DFT results

GaAl2As3 in No. 156, +0.8% axial strain in the [1-100] direction
functional: DFT (PBEsol)
lattice constant a: 4.035 Å
lattice constant c: 9.813 Å
density: 4.204 g/cm³
mean distance to the nearest neighbour: 2.458 Å
shortest distance from As to its first shell of neighbours: 2.455 Å
longest distance from As to its first shell of neighbours: 2.467 Å

Ag3Cu2Cl5 in C2/m, -2% biaxial strain in the (010) plane
functional: DFT (PBEsol)
lattice constant a: 12.89 Å
lattice constant b: 4.162 Å
lattice constant c: 8.690 Å
density: 5.065 g/cm³
mean distance to the nearest neighbour: 2.389 Å
shortest distance from Cl to its first shell of neighbours: 2.268 Å

In2TaVO8 in No. 38, -1.2% axial strain in the [010] direction
functional: DFT (PBEsol)
lattice constant a: 6.688 Å
lattice constant b: 5.831 Å
lattice constant c: 8.724 Å
density: 5.755 g/cm³
mean distance to the nearest neighbour: 1.831 Å
shortest distance from Ta to its first shell of neighbours: 1.810 Å

Zr2V3Fe in No. 166
functional: DFT (PBEsol)
lattice constant a: 5.163 Å
lattice constant c: 11.95 Å
density: 7.064 g/cm³
mean distance to the nearest neighbour: 2.621 Å

IrCoPtSi6 in No. 156, P = 4.5 GPa
functional: DFT (PBEsol)
lattice constant a: 3.906 Å
lattice constant c: 9.660 Å
density: 7.997 g/cm³
mean distance to the nearest neighbour: 2.339 Å
mean distance from the Pt site to its 8 nearest neighbours: 2.458 Å

In2GaPSb2 in No. 12
functional: DFT (PBE)
lattice constant a: 6.134 Å
lattice constant b: 5.925 Å
lattice constant c: 17.88 Å
density: 5.875 g/cm³
mean distance to the nearest neighbour: 2.683 Å
β of the conventional cell: 92.86 °

SnGeO4 in Pmn21
functional: DFT (PBE)
lattice constant a: 3.093 Å
lattice constant b: 9.341 Å
lattice constant c: 4.633 Å
density: 6.335 g/cm³
mean distance to the nearest neighbour: 1.963 Å
shortest distance from Ge to its first shell of neighbours: 1.911 Å

Nb in Fm-3m
functional: DFT (PBE)
lattice constant a: 4.211 Å
density: 8.264 g/cm³
mean distance to the nearest neighbour: 2.978 Å
experiment: Nb (Im-3m): density = 8.57 g/cm³ (at STP)

Gd2GeMoO8 in No. 82
functional: PBE+U
lattice constant a: 5.189 Å
lattice constant c: 11.32 Å

SrPb2Cr3O9 in No. 42
functional: PBE+U
lattice constant a: 7.861 Å
lattice constant b: 23.46 Å
lattice constant c: 7.807 Å

auric oxide (Au2O3) in No. 43, +1.6% axial strain in the [001] direction
functional: DFT (PBEsol)
lattice constant a: 10.42 Å
lattice constant b: 12.77 Å
lattice constant c: 3.972 Å
density: 11.11 g/cm³
mean distance to the nearest neighbour: 1.979 Å
shortest distance from Au to its first shell of neighbours: 1.960 Å
experiment: Au2O3 (Fdd2): a = 10.52, b = 12.827, c = 3.838 Å (diffraction, on the paper's own axes); unstrained Au2O3 (Fdd2): density = 10.61 g/cm³

SrYCoO4 in No. 107
functional: DFT (PBEsol)
lattice constant a: 3.697 Å
lattice constant c: 11.87 Å
density: 6.130 g/cm³
mean distance to the nearest neighbour: 2.020 Å

Ga4AlAs4Sb in No. 44, -3.6% axial strain in the [001] direction
functional: DFT (PBE)
lattice constant a: 4.183 Å
lattice constant b: 4.185 Å
lattice constant c: 28.04 Å
density: 4.922 g/cm³
mean distance to the nearest neighbour: 2.505 Å
shortest distance from Sb to its first shell of neighbours: 2.618 Å

epsilon-tantalum mononitride in No. 189
functional: DFT (LDA)
lattice constant a: 5.150 Å
lattice constant c: 2.874 Å
density: 14.71 g/cm³
mean distance to the nearest neighbour: 2.064 Å
experiment: a = 5.185, c = 2.908 Å (ε, hexagonal, powder, Debye-Scherrer X-ray diffraction), density = 14.3 g/cm³ (ε, hexagonal)

HfZrSe4 in No. 119, P = 3 GPa
functional: DFT (PBEsol)
lattice constant a: 5.223 Å
lattice constant c: 10.37 Å
density: 6.874 g/cm³
mean distance to the nearest neighbour: 2.611 Å
shortest distance from Hf to its first shell of neighbours: 2.610 Å
longest distance from Hf to its first shell of neighbours: 2.612 Å

NbCrZn4 in No. 194
functional: DFT (PBE)
lattice constant a: 5.013 Å
lattice constant c: 16.29 Å